{"compound": "Ce2TiO6", "space_group": "P-3m1", "method": "PBEsol", "remark": "doubtful", "relative permittivity εr (electronic contribution, averaged over directions)": 8.763, "static refractive index n(0) averaged over directions": 2.960}
{"compound": "KSb2NbO6", "space_group": "P4mm", "method": "PBE+D3(BJ)", "remark": "doubtful", "relative permittivity εr (electronic contribution, averaged over directions)": 5.711, "static refractive index n(0) averaged over directions": 2.390}
{"compound": "β-cristobalite SiO2", "space_group": "I-42d", "system": "at 2.5 GPa", "method": "PBEsol", "relative permittivity εr (electronic contribution, averaged over directions)": 2.331, "lab value": "SiO2 (amorphous) at ambient pressure: electronic permittivity 2.098 (extrapolated from visible refractive index, refractive index dispersion)"}
{"compound": "sphalerite zinc telluride", "system": "+2% biaxial (111) strain at constant perpendicular cell length", "method": "PBE", "remark": "doubtful", "relative permittivity εr (electronic contribution, averaged over directions)": 9.435, "lab value": "unstrained ZnTe (F-43m): electronic permittivity 7.28"}